Calculated properties

formula & symmetry & system & method & remark & result & lab value \\
\hline
Ti₅NbC₃N₃ & Cm & - & GGA-PBEsol & - & mean atomic volume 9.8 Å^3/atom & - \\
InGaSbCl & P3m1 & at 2 GPa & vdW-DF-C09 & - & mean atomic volume 23.8 Å^3/atom & - \\
intermetallic Li₂Ag₃ & I4/mmm & - & MACE-MPA-0 (machine-learned potential) & - & mean atomic volume 16.6 Å^3/atom & - \\
cobalt nickel tungsten oxide CoNi₂WO₆ & R3 & at 8 GPa & PBEsol+U & - & max. atomic spin moment ms 2.627 Bohr magnetons & - \\
Cd3PbSe4 & Amm2 & - & GGA-PBEsol & - & minimum optical phonon frequency ω_min at the Γ point (imaginary modes negative) 10.34 cm-1 & - \\
rock-salt ZrN & - & - & GGA-PBE & doubtful & single-crystal elastic constant C11 533.7 GPa & C11 471 GPa (295 K, neutron scattering) \\
zinc cadmium bromide Zn₃CdBr₈ & - & two-dimensional crystal, lattice parameters set to Zn₃CoBr₈ values & HSE06 & - & calculated min. direct gap 4.796 eV & - \\
W₂SeTe₃ & P-3m1 & P-3m1 site ordering, fraction of unlike pairs = 20% & PBE+D3(BJ) & - & mass per unit volume 9.936 g/cm^3; mean distance to the closest neighbouring atom 2.665 Å; lattice constant a 3.443 Å; lattice parameter c 27.01 Å & - \\
antifluorite K₂Se & - & - & GW (G0W0 from PBE) & - & calculated bandgap energy 3.83 eV & - \\
silver copper palladium antimonide AgCuPdSb & F-43m & - & PET-MAD-S 1.6 (machine-learned potential) & - & mean atomic volume 16.9 Å^3/atom & - \\
gallium aluminum nitride Ga₂AlN₃ & P3m1 & - & MACE-MPA-0+D3(BJ) (machine-learned potential) & - & compression modulus 172 GPa & - \\
Cd₄SnS₃Te₂ & I4mm & - & r²SCAN & - & mean atomic volume 24.7 Å^3/atom & - \\
spinel Si₃N₄ & - & at 6 GPa & PBE0@PBE & - & calculated min. direct gap 5.533 eV & Si3N4 (γ, spinel, Fd-3m) at ambient pressure: band gap 5.05 eV \\
Pd₄GeSi & P-6m2 & at 2.5 GPa & GGA-PBEsol & - & mean atomic volume 14.0 Å^3/atom & - \\
cobalt molybdenum vanadium arsenide Co₂MoVAs₄ & P-6m2 & - & LDA & - & electronic density of states near the Fermi level (within about 0.2 eV) 0.508 states/eV per atom & - \\
titanium vanadium tin selenide Ti₂VSnSe₈ & P-3m1 & under biaxial strain of -3.6% in the (0001) plane & PBE+D3(BJ) & - & magnetization M 0.07 μ_B/atom & - \\